{"compound": "MoReSe4", "space_group": "P-6m2", "method": "rev-vdW-DF2", "unit cell dimension a [Å]": 3.297, "c-axis length [Å]": 12.88, "D_calc [g/cc]": 8.190, "nearest-neighbor distance averaged over all atoms [Å]": 2.537}
{"compound": "Mn2VSbTe5", "system": "sheet", "method": "GGA-PBEsol", "unit cell dimension a [Å]": 4.015, "nearest-neighbor distance averaged over all atoms [Å]": 2.812, "thickness excluding van der Waals radii [Å]": 13.44}
{"compound": "ordered Sc0.5Al0.5N", "space_group": "P4/mmm", "method": "GGA-PBEsol", "unit cell dimension a [Å]": 3.034, "c-axis length [Å]": 4.310, "D_calc [g/cc]": 4.185, "nearest-neighbor distance averaged over all atoms [Å]": 2.145, "shortest bond length from Sc to its first coordination sphere [Å]": 2.145, "distance from scandium to the furthest atom in its first coordination sphere [Å]": 2.155}
{"compound": "CrMoN2", "space_group": "P-3m1", "system": "+0.75% strain applied along the [1-100] axis", "method": "GGA-PBEsol", "unit cell dimension a [Å]": 2.780, "c-axis length [Å]": 5.346, "D_calc [g/cc]": 8.205, "nearest-neighbor distance averaged over all atoms [Å]": 2.054, "shortest bond length from N to its first coordination sphere [Å]": 2.022, "distance from nitrogen to the furthest atom in its first coordination sphere [Å]": 2.152}
{"compound": "FeGaGe", "space_group": "Fddd", "method": "GGA-PBE", "unit cell dimension a [Å]": 5.032, "b-axis length [Å]": 8.676, "c-axis length [Å]": 15.97}
{"compound": "MgSc6HfO12", "space_group": "C2", "method": "GGA-PBE", "unit cell dimension a [Å]": 11.71, "b-axis length [Å]": 9.160, "c-axis length [Å]": 5.802, "D_calc [g/cc]": 3.888, "nearest-neighbor distance averaged over all atoms [Å]": 1.995, "lattice parameter β (conventional cell) [°]": 114.2}
{"compound": "MnCoF4", "space_group": "Cmm2", "system": "+1.6% uniaxial strain along [010]", "method": "GGA-PBE", "unit cell dimension a [Å]": 6.839, "b-axis length [Å]": 6.945, "c-axis length [Å]": 3.252, "D_calc [g/cc]": 4.082, "nearest-neighbor distance averaged over all atoms [Å]": 2.066, "shortest bond length from Mn to its first coordination sphere [Å]": 2.114}
{"compound": "NiPtAsI", "space_group": "P3m1", "system": "at a pressure of 8 GPa", "method": "GGA-PBE", "unit cell dimension a [Å]": 3.846, "c-axis length [Å]": 5.710, "D_calc [g/cc]": 10.34, "nearest-neighbor distance averaged over all atoms [Å]": 2.540, "shortest bond length from I to its first coordination sphere [Å]": 2.602, "distance from iodine to the furthest atom in its first coordination sphere [Å]": 2.602}
{"compound": "Co7Pd3", "space_group": "P3m1", "system": "+0.5% uniaxial strain along [1-100]", "method": "GGA-PBE", "unit cell dimension a [Å]": 2.631, "c-axis length [Å]": 20.81, "D_calc [g/cc]": 9.771, "nearest-neighbor distance averaged over all atoms [Å]": 2.506, "shortest bond length from Co to its first coordination sphere [Å]": 2.423, "distance from cobalt to the furthest atom in its first coordination sphere [Å]": 2.671}
{"compound": "HfSnTe2Se2", "space_group": "C2", "method": "r²SCAN", "unit cell dimension a [Å]": 8.869, "b-axis length [Å]": 11.15, "c-axis length [Å]": 6.220, "D_calc [g/cc]": 5.346, "nearest-neighbor distance averaged over all atoms [Å]": 2.599, "lattice parameter β (conventional cell) [°]": 134.2}
{"compound": "InGaZnO4", "space_group": "R3m", "system": "-1.6% biaxial strain parallel to (0001)", "method": "GGA-PBE", "unit cell dimension a [Å]": 3.302, "c-axis length [Å]": 26.50, "D_calc [g/cc]": 6.249, "nearest-neighbor distance averaged over all atoms [Å]": 2.001, "shortest bond length from Zn to its first coordination sphere [Å]": 1.991, "distance from zinc to the furthest atom in its first coordination sphere [Å]": 2.005, "measured": "InGaZnO4 (R-3m): density = 6.1 g/cm³ (single crystal, epitaxial film, X-ray reflectivity)"}
{"compound": "WMo2Re2S10", "system": "ultrathin sheet", "method": "GGA-PBE", "unit cell dimension a [Å]": 3.129, "b-axis length [Å]": 28.32, "nearest-neighbor distance averaged over all atoms [Å]": 2.392, "thickness excluding van der Waals radii [Å]": 3.230, "shortest bond length from Re to its first coordination sphere [Å]": 2.357, "distance from rhenium to the furthest atom in its first coordination sphere [Å]": 2.476}
{"compound": "3R-InSe", "method": "PBE+D3(BJ)", "unit cell dimension a [Å]": 4.038, "c-axis length [Å]": 24.92, "D_calc [g/cc]": 5.487, "nearest-neighbor distance averaged over all atoms [Å]": 2.662, "shortest bond length from In to its first coordination sphere [Å]": 2.662, "distance from indium to the furthest atom in its first coordination sphere [Å]": 2.793, "measured": "a = 4.001 Å (γ, single crystal), density = 5.59 g/cm³ (rhombohedral)"}
{"compound": "ordered Ga0.5Al0.5Sb", "space_group": "Cm", "system": "-1% biaxial strain parallel to (001)", "method": "GGA-PBE", "unit cell dimension a [Å]": 6.226, "b-axis length [Å]": 5.528, "c-axis length [Å]": 6.284, "D_calc [g/cc]": 5.983, "nearest-neighbor distance averaged over all atoms [Å]": 2.819, "shortest bond length from Al to its first coordination sphere [Å]": 2.793}
{"compound": "TiTaMo2", "space_group": "Imm2", "method": "GGA-PBEsol", "unit cell dimension a [Å]": 3.157, "b-axis length [Å]": 4.439, "c-axis length [Å]": 9.091, "D_calc [g/cc]": 10.97, "nearest-neighbor distance averaged over all atoms [Å]": 2.691, "shortest bond length from Mo to its first coordination sphere [Å]": 2.654}
{"compound": "ordered Hf0.25Zr0.75C", "space_group": "P4/mmm", "system": "+1% biaxial strain parallel to (001)", "method": "GGA-PBEsol", "unit cell dimension a [Å]": 3.324, "c-axis length [Å]": 9.272, "D_calc [g/cc]": 8.107, "nearest-neighbor distance averaged over all atoms [Å]": 2.311, "shortest bond length from C to its first coordination sphere [Å]": 2.300, "distance from carbon to the furthest atom in its first coordination sphere [Å]": 2.351}
{"compound": "HfZr2N3", "space_group": "P-3m1", "method": "GGA-PBE", "unit cell dimension a [Å]": 3.233, "c-axis length [Å]": 15.89, "D_calc [g/cc]": 9.304, "nearest-neighbor distance averaged over all atoms [Å]": 2.273, "shortest bond length from Hf to its first coordination sphere [Å]": 2.249, "distance from hafnium to the furthest atom in its first coordination sphere [Å]": 2.258}
{"compound": "CoNiB", "space_group": "Fmmm", "method": "GGA-PBEsol", "unit cell dimension a [Å]": 4.152, "b-axis length [Å]": 6.935, "c-axis length [Å]": 6.987, "D_calc [g/cc]": 8.481, "nearest-neighbor distance averaged over all atoms [Å]": 2.097, "shortest bond length from B to its first coordination sphere [Å]": 2.076}
{"compound": "CdHgZn2S4", "space_group": "P3m1", "system": "+1% biaxial strain parallel to (0001)", "method": "r²SCAN", "unit cell dimension a [Å]": 4.009, "c-axis length [Å]": 26.24, "D_calc [g/cc]": 5.199, "nearest-neighbor distance averaged over all atoms [Å]": 2.405, "shortest bond length from Cd to its first coordination sphere [Å]": 2.513, "distance from cadmium to the furthest atom in its first coordination sphere [Å]": 2.540}
{"compound": "C", "space_group": "Fd-3m", "system": "+1.5% biaxial strain in the (111) plane", "method": "GGA-PBE", "unit cell dimension a [Å]": 3.608, "D_calc [g/cc]": 3.399, "nearest-neighbor distance averaged over all atoms [Å]": 1.546, "shortest bond length from C to its first coordination sphere [Å]": 1.546, "distance from carbon to the furthest atom in its first coordination sphere [Å]": 1.567, "out-of-plane strain ε⊥ for the (111) orientation [%]": -0.149, "measured": "C (diamond, Fd-3m): a = 3.567 Å (298 K, recovered after high-pressure laser heating, powder XRD); unstrained C (diamond, Fd-3m): density = 3.52 g/cm³ (natural)"}
{"compound": "PbRuO4", "space_group": "P-421m", "method": "GGA-PBEsol", "unit cell dimension a [Å]": 4.727, "c-axis length [Å]": 6.646, "D_calc [g/cc]": 8.324, "nearest-neighbor distance averaged over all atoms [Å]": 1.968, "shortest bond length from Ru to its first coordination sphere [Å]": 1.928, "distance from ruthenium to the furthest atom in its first coordination sphere [Å]": 1.987}
{"compound": "CsCl-type ZrRu", "system": "at a pressure of 12 GPa", "method": "GGA-PBE", "unit cell dimension a [Å]": 3.203, "D_calc [g/cc]": 9.721, "nearest-neighbor distance averaged over all atoms [Å]": 2.774, "shortest bond length from Zr to its first coordination sphere [Å]": 2.774, "distance from zirconium to the furthest atom in its first coordination sphere [Å]": 2.774, "(V − V0)/V0 [%]": -5.640, "measured": "ZrRu (Pm-3m) at ambient pressure: a = 3.253 Å (diffraction)"}
{"compound": "Mg2CdZn3Se6", "space_group": "P3m1", "system": "-1% biaxial strain parallel to (11-20)", "method": "GGA-PBEsol", "unit cell dimension a [Å]": 4.074, "c-axis length [Å]": 20.05, "D_calc [g/cc]": 4.740, "nearest-neighbor distance averaged over all atoms [Å]": 2.474, "shortest bond length from Zn to its first coordination sphere [Å]": 2.428, "distance from zinc to the furthest atom in its first coordination sphere [Å]": 2.481}
{"compound": "Zr4C3N", "space_group": "R-3m", "system": "+0.8% biaxial strain parallel to (10-10)", "method": "GGA-PBE", "unit cell dimension a [Å]": 3.313, "c-axis length [Å]": 32.68, "D_calc [g/cc]": 6.616, "nearest-neighbor distance averaged over all atoms [Å]": 2.320, "shortest bond length from Zr to its first coordination sphere [Å]": 2.297, "distance from zirconium to the furthest atom in its first coordination sphere [Å]": 2.399}